PtN2 [Pa-3], -0.8% biaxial strain in the (001) plane
functional: DFT (LDA)
calculated band gap: 1.76 eV

PtPdCdGe2 [I-4m2, tetragonal]
functional: DFT-r2SCAN
formation energy: -0.22 eV per atom

AlTaHf [P63/mmc, hexagonal]
functional: DFT-PBEsol
formation energy: -0.24 eV per atom

GdSBr [P4/nmm, tetragonal]
functional: DFT-PBEsol
largest spin moment on one atom: 6.761 μB

Ag5Pd4 [Immm, orthorhombic], -3% biaxial strain in the (100) plane
functional: DFT-PBEsol
volume: 15.2 Å³ per atom

AgInSe2 (silver indium selenide) [Ama2, orthorhombic]
functional: DFT-PBEsol
volume: 27.4 Å³ per atom
measured: AgInSe2 (I-42d): volume = 27.27 Å³/atom (diffraction)

PdCo4Fe3 [Pm, monoclinic], +0.75% biaxial strain in the (001) plane
functional: DFT-PBEsol
calculated band gap: 0.00 eV

Hf2IrPtCu2Al2 [Fmm2]
functional: DFT-r2SCAN
formation energy: -0.69 eV per atom

Al4AgCoRu3 [Fmm2, orthorhombic], +1.2% biaxial strain in the (001) plane
functional: DFT-r2SCAN
lattice constant a: 4.457 Å
lattice constant b: 13.26 Å
lattice constant c: 8.528 Å
density: 7.618 g/cm³
mean distance to the nearest neighbour: 2.549 Å
shortest distance from Co to its first shell of neighbours: 2.575 Å

Ni4PdCo2Pt [P-4m2, tetragonal]
functional: SevenNet-l3i5 (machine-learned potential)
lowest optical phonon at the zone centre (negative if imaginary): 90.62 cm⁻¹

NbF4 (niobium tetrafluoride) [I4/mmm, tetragonal], +3% biaxial strain in the (001) plane
functional: r2SCAN+D3(BJ)
remark: doubtful: the average over energy may be far from the value at the Fermi level itself, and can even change the other way
density of states within about 0.2 eV of the Fermi level: 0.360 states/eV per atom

Ti5Te8 [C2/m, monoclinic]
functional: LAK
density of states within about 0.4 eV of the Fermi level: 0.735 states/eV per atom

SnCa2SiP4 [I-4, tetragonal], on the lattice of Cd2SnSiP4
functional: GLLB-SC
remark: doubtful
electron effective mass: 0.75 electron masses

HgCd4Se2Te3 [R3m, rhombohedral], +3.6% uniaxial strain along [11-20]
functional: MACE-MPA-0 (machine-learned potential)
energy relative to the unstrained cell: 4.704 meV/atom
uniaxial stress, positive in tension: 1.223 GPa

Ga2AuPdZr2 [P3m1, trigonal], P3m1 order with 50% unlike pairs
functional: DFT-r2SCAN
density of states within about 0.4 eV of the Fermi level: 0.537 states/eV per atom

CdSe [P63/mmc], started as C2/m
functional: HSE06+D3(BJ)
volume: 26.4 Å³ per atom
measured: CdSe (P63mc): volume = 28.05 Å³/atom (diffraction)